| Formula | Space group | Theory | Remark | Energy of formation [eV/atom] | experimental value |
|---|---|---|---|---|---|
| C$_{2}$TaTi | P4/mmm, tetragonal | DFT-r2SCAN | - | -0.96 | - |
| HfN$_{2}$Ta | P-3m1, trigonal | MACE-MPA-0 (machine-learned potential) | - | -1.18 | - |
| Cd$_{2}$Ge$_{2}$La | P-3m1, trigonal | DFT-PBEsol | - | -0.38 | - |
| CaCP2 | R-3m | AM05 | - | 0.02 | - |
| Al$_{2}$GaNP$_{2}$ | Cm, monoclinic | PBEsol+D3 | doubtful: it includes the strain energy of another functional's geometry | -0.67 | - |
| P$_{2}$Sr$_{2}$Zn | I4/mmm, tetragonal | PET-MAD-S 1.6 (machine-learned potential) | - | -1.06 | - |
| AgRhRuTi | F-43m, cubic | DFT-r2SCAN | - | -0.09 | - |
| Al$_{2}$MoTi | I4/mmm, tetragonal | DFT-r2SCAN | - | -0.37 | - |
| B2 AuY | - | DFT-PBEsol | - | -0.87 | - |
| AgCuIn3 | P3m1 | AM05 | doubtful: it includes the strain energy of another functional's geometry | 0.04 | - |
| CPZr$_{2}$ | P-3m1, trigonal | DFT-r2SCAN | - | -1.10 | - |
| AlGaN$_{3}$Sc | P3m1, trigonal | DFT-PBE | doubtful: it includes the strain energy of another functional's geometry | -0.97 | - |
| GeMgO$_{2}$ | R-3m, rhombohedral | DFT-PBEsol | - | -1.67 | - |
| half-Heusler TiNiSn | F-43m | DFT (LDA) | - | -0.64 | - |
| potassium tetrabromopalladate(II) | P4/mmm, tetragonal | PET-MAD-S 1.6 (machine-learned potential) | - | -1.46 | formation enthalpy -938.1 kJ/mol (298.15 K, National Bureau of Standards selected thermochemical value) |
| Al$_{2}$AsInP$_{2}$ | I-4m2, tetragonal | PBE+D3 | - | -0.46 | - |
| Co$_{2}$RuTa | P4/mmm, tetragonal | DFT-r2SCAN | - | -0.11 | - |
| AuGeLa | P6$_{3}$mc, hexagonal | DFT-PBEsol | - | -0.90 | - |
| AlAsIn$_{2}$Sb$_{2}$ | I-4m2, tetragonal | PET-OMAD-S (machine-learned potential) | - | -0.12 | - |
| AlAs$_{4}$GaIn$_{2}$ | P-42m, tetragonal | DFT (LDA) | - | -0.29 | - |
| molybdenum monoboride | P-6m2, hexagonal | DFT-PBEsol | - | 0.04 | MoB (I41/amd): formation enthalpy -103.9 kJ/mol (powder, 298 K) |
| Cs$_{3}$F$_{4}$K | Pm-3m, cubic | DFT-PBE | - | -2.63 | - |
| MgGa2GeN4 | I-4 | BLYP | doubtful: it includes the strain energy of another functional's geometry | -0.41 | - |
| GaN$_{2}$Sc | R3m, rhombohedral | DFT (LDA) | doubtful: it includes the strain energy of another functional's geometry | -1.33 | - |
| Al$_{4}$Os$_{3}$Ru | Im-3m, cubic | DFT-PBEsol | - | -0.44 | - |
| C$_{2}$SiTa | P-4m2, tetragonal | DFT-r2SCAN | - | -0.07 | - |
| AlMo$_{3}$ | Immm, orthorhombic | LAK | doubtful: it includes the strain energy of another functional's geometry | -0.11 | - |
| PbPd$_{3}$ | Pm-3m, cubic | vdW-DF | - | -0.25 | formation enthalpy -0.307 eV per atom (give or take 0.032, by direct synthesis calorimetry) |
| Ga$_{2}$NP | Pmc2$_{1}$, orthorhombic | PET-OMat-S (machine-learned potential) | - | -0.31 | - |
| α-alane (aluminum hydride) | - | DFT (LDA) | - | -0.18 | formation enthalpy -2.75 kcal/mol (hexagonal, 298 K) |
| Au$_{2}$InSn | P3m1, trigonal | DFT-PBEsol | - | -0.03 | - |
| rock-salt LaTe | Fm-3m | DFT-PBEsol | - | -1.60 | formation enthalpy -279.2 kJ/mol (298 K, Knudsen effusion mass spectrometry) |